Computed values

Q: What does SCAN give for Ba<sub>2</sub>Al<sub>2</sub>P<sub>2</sub>O (space group No. 139)?
A: The electronic density of states near the Fermi level (within about 0.2 eV) is 0.341 states/eV per atom.

Task: estimate the DFT (PBEsol) result for silver carbide (Ag<sub>3</sub>C) (space group No. 182).
Answer: electronic density of states near the Fermi level (within about 0.2 eV) 0.641 states/eV per atom

Task: estimate the GFN1-xTB (tight binding) result for 1T-NbSe2 (space group P-3m1).
Answer: electronic density of states near the Fermi level (within about 0.2 eV) 1.208 states/eV per atom and average electron speed at the Fermi level 2.063 10⁵ m/s

Task: estimate the SCAN result for tantalum chromium tungsten carbide (Ta<sub>3</sub>CrW<sub>2</sub>C<sub>3</sub>) (space group No. 156) (fixed Ta<sub>3</sub>NbW<sub>2</sub>C<sub>3</sub> cell).
Answer: electronic density of states near the Fermi level (within about 0.2 eV) 0.399 states/eV per atom

Task: estimate the SCAN result for Hf2ZrN (space group Cmmm).
Answer: electronic density of states near the Fermi level (within about 0.2 eV) 0.405 states/eV per atom and average electron speed at the Fermi level 4.406 10⁵ m/s

Task: estimate the DFT-LDA result for magnesium lithium phosphide (MgLiP) (space group No. 129).
Answer: electronic density of states near the Fermi level (within about 0.2 eV) 0.078 states/eV per atom

Q: What does optB88-vdW give for tantalum molybdenum nitride (Ta<sub>3</sub>MoN<sub>2</sub>) (space group No. 156) (biaxially strained by -1.5% in the (0001) plane)?
A: The electronic density of states near the Fermi level (within about 0.2 eV) is 0.502 states/eV per atom.

Q: What does GAM give for the Sc-Cu compound Sc<sub>3</sub>Cu<sub>4</sub> (space group No. 139) (biaxially strained by +1.6% in the (001) plane)?
A: The electronic density of states near the Fermi level (within about 0.2 eV) is 0.833 states/eV per atom, the spin polarization near E<sub>F</sub> is 15.19 % and the largest on-site spin moment is 0.159 μB.

Q: What does DFT (PBEsol) give for the Fe-Ga-In compound FeGaIn (space group No. 47)?
A: The electronic density of states near the Fermi level (within about 0.2 eV) is 0.741 states/eV per atom, the average electron speed at the Fermi level is 3.966 10⁵ m/s and the largest on-site spin moment is 0.117 μB.

Q: What does OFR2 give for Bi<sub>2</sub>GeN (space group No. 194)?
A: The electronic density of states near the Fermi level (within about 0.2 eV) is 0.399 states/eV per atom.

Experimentally, unstrained FeGe2 (tetragonal Al2Cu type, I4/mcm) has an ordered moment of 1.2 μB (for Fe).
Q: What does DFT (PBEsol) give for iron germanide (FeGe<sub>2</sub>) (space group No. 140) (+3% [110]/[001] shear strain)?
A: The electronic density of states near the Fermi level (within about 0.2 eV) is 0.484 states/eV per atom, the spin polarization near E<sub>F</sub> is -25.76 %, the largest on-site spin moment is 1.171 μB, the E<sub>strained</sub> − E<sub>unstrained</sub> is 2.397 meV/atom and the τ is 1.878 GPa.

Task: estimate the r2SCAN meta-GGA result for Lu<sub>3</sub>SiN (space group No. 63).
Answer: electronic density of states near the Fermi level (within about 0.2 eV) 0.690 states/eV per atom